{"compound": "Sb2Te3", "space_group": "R-3m, no. 166", "measured": "volume = 31.97 Å³/atom (302 K, diffraction)", "method": "PET-MAD-S 1.6+D3(BJ) (machine-learned potential)", "atomic volume [Å³ per atom]": 32.9}
{"compound": "SnHgCO", "space_group": "R3m, no. 160", "method": "PBE+D3", "atomic volume [Å³ per atom]": 17.1}
{"compound": "HfTi3O8", "space_group": "C2/m", "system": "-0.75% uniaxial strain along [001]", "method": "PBE", "atomic volume [Å³ per atom]": 11.2}
{"compound": "InTe", "space_group": "P63/mmc, no. 194", "system": "-3.6% biaxial strain parallel to (0001)", "measured": "unstrained InTe (Fm-3m): volume = 29.22 Å³/atom (diffraction)", "method": "PBE+D3", "atomic volume [Å³ per atom]": 35.4}
{"compound": "ZrMo2N3", "space_group": "P-3m1, no. 164", "system": "+1% biaxial strain parallel to (0001)", "method": "PET-MAD-S 1.6 (machine-learned potential)", "atomic volume [Å³ per atom]": 10.8}
{"compound": "TiSrO3", "space_group": "P4mm, no. 99", "system": "under 5 GPa", "measured": "TiSrO3 (Pm-3m) at ambient pressure: volume = 11.91 Å³/atom (diffraction)", "method": "PET-OMat-S (machine-learned potential)", "atomic volume [Å³ per atom]": 11.9}
{"compound": "AlBBi2", "space_group": "R3m, no. 160", "system": "under 3 GPa", "method": "r2SCAN", "atomic volume [Å³ per atom]": 25.6}
{"compound": "RuSnPb2O6", "space_group": "P4/mmm, no. 123", "method": "LDA", "atomic volume [Å³ per atom]": 12.3}
{"compound": "Y2Se2HI", "space_group": "Pmm2, no. 25", "method": "PBE+D3(BJ)", "atomic volume [Å³ per atom]": 23.3}
{"compound": "InBTeF4", "space_group": "F-43m", "method": "SevenNet-l3i5 (machine-learned potential)", "atomic volume [Å³ per atom]": 18.2}
{"compound": "Ni2LaCaS6", "space_group": "Fm-3m, no. 225", "method": "PBEsol", "atomic volume [Å³ per atom]": 17.9}
{"compound": "TiSiC2", "space_group": "P3m1, no. 156", "system": "+2.4% biaxial strain parallel to (0001)", "method": "PET-OMAD-S (machine-learned potential)", "atomic volume [Å³ per atom]": 11.8}
{"compound": "WMoAl10", "space_group": "P312", "method": "PBEsol", "atomic volume [Å³ per atom]": 15.1}
{"compound": "Al2CoRu", "space_group": "P4mm, no. 99", "method": "revTPSS", "atomic volume [Å³ per atom]": 12.3}
{"compound": "PbSnBa2O6", "space_group": "P4/mmm, no. 123", "system": "-2% biaxial strain parallel to (100)", "method": "PET-MAD-S 1.6 (machine-learned potential)", "atomic volume [Å³ per atom]": 14.6}
{"compound": "ZrS2", "space_group": "P21/c, no. 14", "method": "GFN1-xTB (tight binding)", "atomic volume [Å³ per atom]": 21.1}
{"compound": "ordered Hf0.5Ti0.5O2", "space_group": "I41md, no. 109", "method": "PBE", "atomic volume [Å³ per atom]": 11.7}
{"compound": "CoCaO2", "space_group": "P4/mmm, no. 123", "system": "uniaxial [100] strain of -2%", "method": "PET-OMat-S (machine-learned potential)", "atomic volume [Å³ per atom]": 12.3}
{"compound": "AlNbZr2H6", "space_group": "Amm2", "system": "at 1.5 GPa", "method": "rVV10", "atomic volume [Å³ per atom]": 10.2}
{"compound": "In2GaSb3", "space_group": "Cmc21", "method": "PBE", "atomic volume [Å³ per atom]": 34.2}
{"compound": "SrCaTi2O6", "space_group": "Imm2", "method": "PBEsol", "atomic volume [Å³ per atom]": 11.5}
{"compound": "AlCl3", "space_group": "C2/m", "system": "at 4 GPa", "measured": "AlCl3 (C2/m) at ambient pressure: volume = 22.09 Å³/atom (diffraction)", "method": "PBE+D3(BJ)", "atomic volume [Å³ per atom]": 19.6}
{"compound": "GeTi2O6", "space_group": "C2", "method": "SevenNet-l3i5 (machine-learned potential)", "atomic volume [Å³ per atom]": 18.4}
{"compound": "PbSiN2", "space_group": "P-6m2, no. 187", "method": "rev-vdW-DF2", "atomic volume [Å³ per atom]": 16.4}
{"compound": "Zn6S3SeTe2", "space_group": "P3m1, no. 156", "method": "Stillinger-Weber (force field)", "atomic volume [Å³ per atom]": 23.4}
{"compound": "PbMg", "space_group": "P4/mmm, no. 123", "system": "+2.4% biaxial strain parallel to (001)", "method": "LDA", "atomic volume [Å³ per atom]": 24.6}
{"compound": "Cu", "space_group": "Fm-3m, no. 225", "measured": "volume = 11.50 Å³/atom (diffraction)", "method": "PBEsol", "atomic volume [Å³ per atom]": 11.3}
{"compound": "V", "space_group": "Im-3m", "system": "at 2.5 GPa", "measured": "V (Im-3m) at ambient pressure: volume = 13.83 Å³/atom (diffraction)", "method": "SCAN", "atomic volume [Å³ per atom]": 13.1}
{"compound": "In2NSb", "space_group": "P3m1, no. 156", "method": "PET-OMAD-S (machine-learned potential)", "remark": "doubtful: it relaxed to a cell whose proportions differ from the given one's by over 8%", "atomic volume [Å³ per atom]": 22.0}
{"compound": "PtCoNi2Si4", "space_group": "Pm", "system": "-0.8% uniaxial strain along [010]", "method": "GFN1-xTB (tight binding)", "remark": "doubtful: it relaxed to a cell whose proportions differ from the given one's by over 8%", "atomic volume [Å³ per atom]": 13.9}
{"compound": "In3GaO6", "space_group": "R32", "method": "SevenNet-0+D3(BJ) (machine-learned potential)", "atomic volume [Å³ per atom]": 12.2}
{"compound": "HfSnSiO6", "space_group": "P2, no. 3", "system": "uniaxial [010] strain of +1%", "method": "PET-OMAD-S (machine-learned potential)", "atomic volume [Å³ per atom]": 19.9}